Computed values

DFT (PBEsol) run on Sr2ZrTiO6 (space group P4mm) finished: E_form = -3.30 eV/atom
DFT-LDA run on WMoSe4 (space group P-6m2) (remark: doubtful: it includes the strain energy of another functional's geometry) finished: E_form = -0.66 eV/atom
revPBE run on Mn6PbGaC2 (space group P4/mmm) (remark: doubtful: it includes the strain energy of another functional's geometry) finished: E_form = 0.05 eV/atom
rSCAN run on Sr2PbHfO6 (space group Fm-3m) (remark: doubtful: it includes the strain energy of another functional's geometry) finished: E_form = -2.80 eV/atom
PBE+D3(BJ) run on ordered MoS0.5Se0.5Te (space group P3m1) finished: E_form = -0.52 eV/atom
r2SCAN+D3(BJ)-ATM run on VNbO4 (space group P21) (remark: doubtful: it includes the strain energy of another functional's geometry) finished: E_form = -2.81 eV/atom
r2SCAN meta-GGA run on SnMoS4, sheet (remark: doubtful: it includes the strain energy of another functional's geometry) finished: E_form = -0.38 eV/atom
PET-MAD-S 1.6+D3(BJ) (machine-learned potential) run on Bi3SbSe3Te3 (space group R3m) finished: E_form = -0.34 eV/atom
DFT (PBE) run on PbTiO3 (space group I4/mcm) finished: E_form = -2.29 eV/atom; vs lab value: PbTiO3 (P4mm): formation enthalpy -1195 kJ/mol (298 K)
DFT (PBEsol) run on Al2PSb (space group P-4m2) finished: E_form = -0.27 eV/atom
optB86b-vdW run on Pb2BiNbO6 (space group P4/mmm) (remark: doubtful: it includes the strain energy of another functional's geometry) finished: E_form = -1.61 eV/atom
PBE+D3(BJ) run on Hg2AsBr (space group P3m1) (remark: doubtful: it includes the strain energy of another functional's geometry) finished: E_form = -0.14 eV/atom
SevenNet-0 (machine-learned potential) run on Pt2Sn3 (space group P63/mmc) finished: E_form = -0.53 eV/atom
DFT (PBE) run on NiMnSb (space group I-4m2) (remark: not the ground state) finished: E_form = -0.15 eV/atom
DFT (PBEsol) run on Lu2AlAs3 (space group P-6m2) finished: E_form = -0.88 eV/atom
DFT (PBEsol) run on HfTaTi2O8 (space group Cmmm) finished: E_form = -3.09 eV/atom
MACE-MPA-0 (machine-learned potential) run on BaSrGe2O6 (space group P4/mmm) finished: E_form = -2.27 eV/atom
SCAN run on BaBiO2Br (space group I4mm) (remark: doubtful: it includes the strain energy of another functional's geometry) finished: E_form = -2.01 eV/atom
MACE-MPA-0 (machine-learned potential) run on ErCuNiSi2 (space group I-4m2) finished: E_form = -0.72 eV/atom
PET-MAD-S 1.6 (machine-learned potential) run on ordered AlP0.6As0.4 (space group R3m) finished: E_form = -0.68 eV/atom
DFT (PBEsol) run on Ag6GaBi (space group Pmm2) finished: E_form = 0.09 eV/atom
rSCAN run on NiCu2Sn (space group P-6m2) (remark: doubtful: it includes the strain energy of another functional's geometry) finished: E_form = 0.35 eV/atom; vs lab value: NiCu2Sn (alloy, Fm-3m): formation enthalpy -56.39 kJ/mol (298 K, tin solution drop calorimetry)
DFT (PBE) run on Sr2SnRuO6 (space group P4/mmm) finished: E_form = -1.92 eV/atom
PBE+D3(BJ) run on ordered SnSe0.5Te1.5 (space group P3m1) finished: E_form = -0.10 eV/atom